Calculated properties

cubic Rb2HgBiF6 (No. 225) was studied in WC (remark: doubtful: it includes the strain energy of another functional's geometry), where its formation energy equals -2.16 eV per atom. hexagonal PbHgSe2 (No. 187) (pressurized to 0.5 GPa) was studied in PBE+D3(BJ), where its calculated band gap equals 0.00 eV. orthorhombic Fe2CoPt (No. 38) (ε_[001] = -1.5%, uniaxial) was studied in DFT-r2SCAN, where its density of states within about 0.4 eV of the Fermi level equals 0.821 states/eV per atom, its spin polarisation near the Fermi level equals -67.71 % and its largest spin moment on one atom equals 3.138 μB. β-tin monosulfide was studied in DFT-PBE, where its calculated band gap equals 0.33 eV. Experimentally, SnS (orthorhombic (GeS-type, Pnma)) has a band gap of 1.09 eV (single crystal, 300 K, optical absorption). monoclinic Hg2ZnTe3 (No. 5) was studied in DFT-PBE (remark: without LO-TO splitting), where its highest zone-center phonon frequency equals 182 cm⁻¹. tetragonal Fe6PtNi (No. 123) (-2.25% biaxial strain parallel to (110)) was studied in WC, where its net magnetic moment equals 2.13 μB per atom. Within WC, cubic molybdenum phosphide (MoP) (No. 216) is found to have a net magnetic moment of 0.38 μB per atom. Within DFT (LDA), Ge3Sn (C2/m) is found to have a density of states within about 0.2 eV of the Fermi level of 0.059 states/eV per atom. trigonal Ga2SeS (No. 156) (ε_[1-100] = +2%, uniaxial) was studied in PBE+D3(BJ), where its lattice constant a equals 3.746 Å, its lattice constant c equals 15.54 Å, its density equals 4.460 g/cm³, its mean distance to the nearest neighbour equals 2.421 Å, its shortest distance from S to its first shell of neighbours equals 2.385 Å and its longest distance from S to its first shell of neighbours equals 2.402 Å. Hg2In (I4/mmm) was studied in PET-MAD-S 1.6 (machine-learned potential), where its formation energy equals 0.03 eV per atom. tetragonal Si5C3Ge2 (No. 119) (pressurized to 1.5 GPa) was studied in GFN1-xTB (tight binding), where its volume equals 15.0 Å³ per atom. Within DFT-r2SCAN, Hf5N5O2 (C2/m) is found to have a density of states within about 0.4 eV of the Fermi level of 0.103 states/eV per atom.